DFT results

Compound	Space group	System	lab value	Method	Remark	Result
Zr3Nb3SiAs2	P-62m	-	-	r²SCAN	-	V/N 18 Å^3/atom
Ta2MoWS8	P1	-	-	optB88-vdW	doubtful: it includes the strain energy of another functional's geometry	mixing enthalpy with respect to Cm TaWS4 and Cm TaMoS4 -1.008 meV/atom
hawleyite (CdS)	-	-	a = 5.835 Å (X-ray diffraction), density 4.82 g/cm³ (cubic)	r²SCAN	-	unit-cell parameter a 5.878 Å; calculated density 4.725 g/cm³; ⟨dNN⟩ 2.545 Å; average distance from S to its 4 nearest neighbors 2.545 Å
K2ZrRuO6	Fm-3m	-	-	GGA-PBEsol	-	near-Fermi-level density of states (DOS, window half-width ≈ 0.2 eV) 0.483 states/eV per atom; VRH shear modulus G 100.0 GPa; E_Hill 251.0 GPa; C11 372.2 GPa; C12 69.49 GPa; C44 75.39 GPa
BaZn3In	I4mm	-	-	DFT-LDA	-	formation energy -0.2 eV atom⁻¹
Ti2NbIr9	P-3m1	-	-	DFT-LDA	-	near-Fermi-level density of states (DOS, window half-width ≈ 0.4 eV) 0.568 states/eV per atom; mixing enthalpy with respect to Pm-3m TiIr3 and Pm-3m NbIr3 -8.500 meV/atom
Sn7Ge4Si	P3m1	-	-	GFN1-xTB (tight binding)	-	min. optical phonon freq. at Γ (imag. as negative) 19.16 cm^-1
K3RbMg4Bi4	I4mm	-	-	SCAN	-	V/N 34 Å^3/atom
Cs2GeCl2Br2	I4/mmm	-	-	GGA-PBEsol	-	hole effective mass mh* harmonically averaged over directions 0.227 m0; VRH shear modulus G 8.21 GPa; E_Hill 21.54 GPa; C11 44.13 GPa; C12 10.43 GPa
Ag2In	Cmcm	-	-	optB88-vdW	-	near-Fermi-level density of states (DOS, window half-width ≈ 0.2 eV) 0.276 states/eV per atom
Nb5In	P4/mmm	(001) biaxial strain, ε = +1.2%	-	PET-OMat-S (machine-learned potential)	-	min. optical phonon freq. at Γ (imag. as negative) 65.86 cm^-1
MgHgZn3S5	R3m	-	-	HSE	-	calculated minimum direct band gap 1.998 eV; hole effective mass mh* harmonically averaged over directions 0.545 m0
Ba2SrSO6	Fm-3m	-	-	GGA-PBEsol	-	calculated density 6.048 g/cm³; ⟨dNN⟩ 2.002 Å; unit-cell parameter a 8.136 Å; average nearest-neighbor distance at the 6-coordinate S site 1.694 Å
VGaF6	R-3	+1.5% biaxial strain in the (0001) plane	-	DFT-LDA	doubtful: it relaxed to a cell whose proportions differ from the given one's by over 8%; without LO-TO splitting	ω_max(Γ) 618 cm^-1
Ba3La2Y2O9	R3	-	-	MACE-MPA-0 (machine-learned potential)	-	V/N 19 Å^3/atom
Rh2PdSn	I4/mmm	-	-	DFT-LDA	-	near-Fermi-level density of states (DOS, window half-width ≈ 0.2 eV) 1.265 states/eV per atom; average Fermi velocity 2.655 10⁵ m/s